Simulation summary

DFT (PBEsol) run on Mn₃Pt (Pm3̄m) (remark: not the ground state) finished: bulk modulus = 293 GPa
Stillinger-Weber (force field) run on Zn₂SeTe (P3m1) finished: bulk modulus = 78 GPa
PET-OMat-S+D3(BJ) (machine-learned potential) run on In₄Se₃S (P3m1) finished: bulk modulus = 28 GPa
GFN1-xTB (tight binding) run on In₄P₃As (Amm2) finished: bulk modulus = 64 GPa
PET-MAD-S 1.6 (machine-learned potential) run on Pb₃GeSn₂ (P3m1) finished: bulk modulus = 39 GPa
MACE-MPA-0 (machine-learned potential) run on Co₄Al₃Fe (P4/mmm) finished: bulk modulus = 181 GPa
r2SCAN+rVV10 run on PbSi₇ (I4̄2m) finished: bulk modulus = 85 GPa
PET-OMat-S (machine-learned potential) run on Sc4CN3 (Pm-3m) finished: bulk modulus = 180 GPa
MACE-MPA-0 (machine-learned potential) run on Cr₆GaAl (Pm3̄) finished: bulk modulus = 182 GPa
PET-OMAD-S (machine-learned potential) run on Al₂TaVO₈ (P2) finished: bulk modulus = 215 GPa
r2SCAN+D3(BJ) run on chalcopyrite MgGeAs₂ finished: bulk modulus = 63 GPa
DFT (PBE) run on MgAg₃ (Pm3̄m), in the MgPd₃ lattice finished: bulk modulus = 151 GPa
PET-OMat-S+D3(BJ) (machine-learned potential) run on AlSb (F-43m) finished: bulk modulus = 54 GPa; vs measured: bulk modulus = 58.2 GPa (zincblende)
MACE-MPA-0 (machine-learned potential) run on Ti₃Cu₂Ag (Pmmn) finished: bulk modulus = 125 GPa
GFN1-xTB (tight binding) run on Ga₂PAs (P3m1) finished: bulk modulus = 63 GPa
MACE-MPA-0 (machine-learned potential) run on IrAgCuAl₉ (P4mm) finished: bulk modulus = 104 GPa
GFN1-xTB (tight binding) run on wurtzite InP (P63mc) finished: bulk modulus = 68 GPa; vs measured: InP (zincblende, F-43m): bulk modulus = 71.1 GPa (single crystal, 300 K, from measured elastic constants, ultrasonic wave velocities)
SevenNet-l3i5 (machine-learned potential) run on Sr2TiPbO6 (Fm-3m) finished: bulk modulus = 143 GPa
PET-OMat-S (machine-learned potential) run on TaCuAl₂ (I4/mmm) finished: bulk modulus = 126 GPa
PET-OMAD-S (machine-learned potential) run on ZrMoCN (R3m) finished: bulk modulus = 259 GPa
MACE-MPA-0 (machine-learned potential) run on LuScSi2O7 (C2) finished: bulk modulus = 153 GPa
PET-OMat-S (machine-learned potential) run on MgZnMo₂O₈ (P2) finished: bulk modulus = 126 GPa
DFT (PBE) run on GaInN2 (R-3m) finished: bulk modulus = 178 GPa
PET-OMat-S (machine-learned potential) run on Au₄AgPdSn₆ (P3m1) finished: bulk modulus = 69 GPa
DFT (PBE) run on Sr₂SnNbO₆ (P4/mmm) finished: bulk modulus = 111 GPa
MACE-MPA-0 (machine-learned potential) run on Pt₄Ni₄Ge₃Ti₅ (Pm) finished: bulk modulus = 141 GPa
DFT (LDA) run on CsCl-type VFe finished: bulk modulus = 264 GPa; vs measured: bulk modulus = 176 GPa (ultrasonic pulse-echo)
PET-MAD-S 1.6 (machine-learned potential) run on HfW₂MoN₄ (P3̄m1) finished: bulk modulus = 312 GPa
Stillinger-Weber (force field) run on HgZnS2 (R3m) finished: bulk modulus = 87 GPa
SevenNet-l3i5 (machine-learned potential) run on Li6NbAsO8 (P2) finished: bulk modulus = 87 GPa
PET-OMat-S (machine-learned potential) run on Hg₃S₂Se (Imm2), in the Cd₃S₂Se lattice finished: bulk modulus = 54 GPa
PET-OMAD-S (machine-learned potential) run on IrCu (Pm3̄m) finished: bulk modulus = 247 GPa